Calculated properties

## TaCrSiC3 (space group P3m1, #156)
DFT-HSE06 results
remark: without LO-TO splitting
highest optical phonon frequency at Γ: 746 cm-1

## ordered In0.75Ga0.25Se0.75S0.25 (space group R3m, #160), at a pressure of 2 GPa
HSE06+D3(BJ) results
remark: without LO-TO splitting
highest optical phonon frequency at Γ: 297 cm-1

## chalcopyrite MgSiN2, at a pressure of 10 GPa
DFT-r2SCAN results
remark: without LO-TO splitting
highest optical phonon frequency at Γ: 929 cm-1
experiment: MgSiN2 (wurtzite-derived orthorhombic, Pna21) at ambient pressure: highest zone-centre phonon = 1026 cm⁻¹ (powder, Raman)

## Ta2PtCu3 (space group R-3m, #166)
EAM (force field) results
remark: without LO-TO splitting
highest optical phonon frequency at Γ: 348 cm-1

## Pt3Ni2 (space group C2/m, #12), lattice parameters set to Rh3Ni2 values
DFT-PBEsol results
remark: without LO-TO splitting
highest optical phonon frequency at Γ: 265 cm-1

## Rb2YScS4 (space group P-3m1, #164)
DFT-r2SCAN results
remark: without LO-TO splitting
highest optical phonon frequency at Γ: 343 cm-1

## MgPdAgIn (space group F-43m, #216)
DFT-PBEsol results
remark: without LO-TO splitting
highest optical phonon frequency at Γ: 232 cm-1

## Sn2Y2Cu2As3P (space group Cm)
DFT-r2SCAN results
remark: without LO-TO splitting
highest optical phonon frequency at Γ: 247 cm-1

## VGaF6 (space group R-3), on the lattice of NiGaF6
DFT-PBEsol results
remark: without LO-TO splitting
highest optical phonon frequency at Γ: 633 cm-1

## Zr5Mo (space group Cmmm, #65)
DFT-HSE06 results
remark: without LO-TO splitting
highest optical phonon frequency at Γ: 204 cm-1

## Tl2H2I3Br (space group Fmm2, #42)
DFT-HSE06 results
remark: without LO-TO splitting
highest optical phonon frequency at Γ: 1554 cm-1

## Mo3Ir2Cu3 (space group Amm2)
DFT-PBEsol results
remark: without LO-TO splitting
highest optical phonon frequency at Γ: 241 cm-1

## AgZnGa6 (space group P4/mmm, #123)
PET-OMat-S (machine-learned potential) results
remark: without LO-TO splitting
highest optical phonon frequency at Γ: 142 cm-1

## Nb3S2 (space group I4/mmm, #139)
HSE06+D3(BJ) results
remark: doubtful: this method may have relaxed the cell to another structure than the given one; without LO-TO splitting
highest optical phonon frequency at Γ: 341 cm-1

## GaAl3As3Sb (space group Cm)
SevenNet-l3i5 (machine-learned potential) results
remark: without LO-TO splitting
highest optical phonon frequency at Γ: 331 cm-1

## tetragonal WO3 (space group P4/ncc, #130), -1.5% uniaxial strain parallel to [110]
DFT-HSE06 results
remark: without LO-TO splitting
highest optical phonon frequency at Γ: 1110 cm-1

## WMoIrCo (space group Pmmm, #47), (001) in-plane biaxial strain of +2.4%
DFT-r2SCAN results
remark: without LO-TO splitting
highest optical phonon frequency at Γ: 205 cm-1

## PdNO2F6 (space group Cmmm, #65), at a pressure of 1.5 GPa
r2SCAN+D3(BJ) results
remark: without LO-TO splitting
highest optical phonon frequency at Γ: 2448 cm-1

## ZrGa2 (space group P6/mmm, #191), applied [0001]–[11-20] shear of +4.5%
SOGGA results
remark: without LO-TO splitting
highest optical phonon frequency at Γ: 303 cm-1

## CsCl-type RhIn (space group Pm-3m), -3% biaxial strain in the (001) plane
DFT (LDA) results
remark: without LO-TO splitting
highest optical phonon frequency at Γ: 193 cm-1

## ordered Mg0.5Zn0.5PtO3 (space group R3, #146)
DFT-r2SCAN results
remark: without LO-TO splitting
highest optical phonon frequency at Γ: 643 cm-1

## V3Cr2W7 (space group Immm, #71)
PET-OMAD-S (machine-learned potential) results
remark: without LO-TO splitting
highest optical phonon frequency at Γ: 301 cm-1

## TiPtRhZn (space group I-4m2, #119)
MACE-MPA-0 (machine-learned potential) results
remark: without LO-TO splitting
highest optical phonon frequency at Γ: 234 cm-1

## ordered WS0.75Se1.25 (space group P3m1, #156), (0001) in-plane biaxial strain of +2.4%
r2SCAN+D3(BJ) results
remark: without LO-TO splitting
highest optical phonon frequency at Γ: 411 cm-1

## ordered Hf0.8Zr0.2S1.8Te0.2 (space group P3m1, #156), -1.5% uniaxial strain parallel to [11-20]
r2SCAN+D3(BJ) results
remark: without LO-TO splitting
highest optical phonon frequency at Γ: 355 cm-1

## HfNbNiSi3 (space group Amm2, #38)
DFT-r2SCAN results
remark: without LO-TO splitting
highest optical phonon frequency at Γ: 395 cm-1

## K2PbSe2O8 (space group R-3m, #166), (11-20) in-plane biaxial strain of -0.8%
DFT-r2SCAN results
remark: without LO-TO splitting
highest optical phonon frequency at Γ: 901 cm-1

## Ta2PtPd (space group Cmmm, #65), (001) in-plane biaxial strain of +1%
HSEsol results
remark: without LO-TO splitting
highest optical phonon frequency at Γ: 204 cm-1

## ordered Mg0.25Hg0.75S0.5Te0.5 (space group Pm, #6)
DFT-r2SCAN results
remark: without LO-TO splitting
highest optical phonon frequency at Γ: 344 cm-1

## NaGeO6I (space group P312), -3% biaxial strain in the (0001) plane
DFT (LDA) results
remark: without LO-TO splitting
highest optical phonon frequency at Γ: 699 cm-1

## Ge5C (space group P2_1, #4), +3% uniaxial strain parallel to [010]
PET-MAD-S 1.6 (machine-learned potential) results
remark: without LO-TO splitting
highest optical phonon frequency at Γ: 543 cm-1

## Zr3SSe5 (space group P3m1, #156), +2% biaxial strain parallel to (0001), zero out-of-plane strain
HSE06+D3(BJ) results
remark: without LO-TO splitting
highest optical phonon frequency at Γ: 318 cm-1